HSEsol run on Hf2MoRu [P4/mmm], (110) surface, 9.1 Å film finished: computed energy band gap = 0.00 eV
DFT-HSE06 run on Al4CuCo3 (110) surface [#123], t_film = 8.0 Å finished: computed energy band gap = 0.00 eV
EV93 run on In2STe2 [#44] finished: computed energy band gap = 1.61 eV
DFT-HSE06 run on PtRu (10-11) surface [#166], t_film = 4.7 Å finished: computed energy band gap = 0.00 eV
DFT-HSE06 run on GaMg3, thin (111)-oriented layer, thickness ≈ 12 Å, Y substituted for the outermost Ga finished: computed energy band gap = 0.00 eV
DFT (LDA) run on ZnAg5CuO8 [#71] finished: computed energy band gap = 0.00 eV
DFT-PBEsol run on SrCaSn6 [R-3m], (0001) surface, 10.9 Å film finished: computed energy band gap = 0.00 eV
DFT-HSE06 run on stishovite (SiO2), (001) slab, t_film = 9.4 Å finished: computed energy band gap = 4.52 eV; vs measured: bulk SiO2 (P42/mnm): optical gap 8.75 eV (single crystal, 290 K, optical absorption threshold)
DFT-HSE06 run on MgHg2Te3 [Cmc21] finished: computed energy band gap = 1.07 eV
DFT-PBEsol run on CsAgTeS3 [P21/c], (001) surface, 12.2 Å film finished: computed energy band gap = 0.25 eV; vs measured: bulk CsAgTeS3 (β-KAgTeS3 type): band gap 2.4 eV
BLYP run on CuAu [#166] finished: computed energy band gap = 0.00 eV
DFT-PBEsol run on Y2PtSi, (001) film, about 7 Å thick (on the ordered crystal's own axes), with La for the outermost Y finished: computed energy band gap = 0.00 eV
DFT-HSE06 run on ZnW4Ta5, thin (101)-oriented layer, around 13 Å thick, {510} surface in the parent cubic setting, substitutional Hf on the outermost Ta sites finished: computed energy band gap = 0.00 eV
HSEsol run on Zr4BTe4 (010) surface [#12], t_film = 5.6 Å finished: computed energy band gap = 0.00 eV
HSE03 run on AlAg [#221] finished: computed energy band gap = 0.00 eV
HISS run on K2PbSSe [P21/m], (010) surface, 6.5 Å film finished: computed energy band gap = 3.00 eV
DFT-HSE06 run on InYNa2Se4 [#10] finished: computed energy band gap = 1.62 eV
DFT-PBEsol run on In2PdIrMg4 (11-20) surface [#187], t_film = 9.2 Å finished: computed energy band gap = 0.00 eV
DFT-PBEsol run on LaTl5Te4 [C2/m], (010) surface, 6.9 Å film finished: computed energy band gap = 0.49 eV
DFT-HSE06 run on Cu2RhFe [#119] finished: computed energy band gap = 0.00 eV
DFT-HSE06 run on Ti4AuZn [P4/mmm], (110) surface, 6.4 Å film finished: computed energy band gap = 0.00 eV
DFT-HSE06 run on TaWO4 [Pmn21] finished: computed energy band gap = 0.00 eV
HISS run on SnTe2 [P-3m1] finished: computed energy band gap = 0.00 eV
HSEsol run on Li2FrAs, thin (010)-oriented layer, film thickness ~14 Å, plane indexed on the ordered lattice finished: computed energy band gap = 1.13 eV
DFT-HSE06 run on TiNiCuAl, (110) film, about 8 Å thick finished: computed energy band gap = 0.00 eV
TASK run on RbKSb2S4 [C2], (100) surface, 11.4 Å film finished: computed energy band gap = 2.54 eV
HSEsol run on Ag5Cu3Ti [#44] finished: computed energy band gap = 0.00 eV
r²SCAN+rVV10 run on CrNb2Ba3O9 [#164] finished: computed energy band gap = 0.00 eV
DFT-HSE06 run on CuHf2Ge2 (001) surface [#12], t_film = 8.6 Å finished: computed energy band gap = 0.00 eV
HISS+SOC run on MgSbSe2Br [C2/m], (010) surface, 7.9 Å film finished: computed energy band gap = 2.67 eV
HISS run on RbAgH2Br4 [I222], (010) surface, 4.0 Å film finished: computed energy band gap = 5.22 eV
vdW-DF2 run on CaAs2 [#11] finished: computed energy band gap = 0.00 eV